Li5HfP3 (C2/c), -1.6% biaxial strain in the (001) plane by PBE0@PBE => computed smallest direct gap 2.627 eV
tantalum pentoxide (Cmmm, orthorhombic), +2% uniaxial strain along [010] by GW (G0W0@PBE) => computed smallest direct gap 4.080 eV; vs lab value: unstrained Ta2O5 (Amm2): band gap 4.0 eV (powder, diffuse reflectance)
ST12 silicon by HSE06@PBE => computed smallest direct gap 2.038 eV; vs lab value: Si (diamond structure, Fd-3m): smallest direct gap 3.35 eV (at Gamma point)
CaZrO3 (P3m1), +2% biaxial strain in the (0001) plane, other dimensions held by GW (G0W0@PBE) => computed smallest direct gap 5.335 eV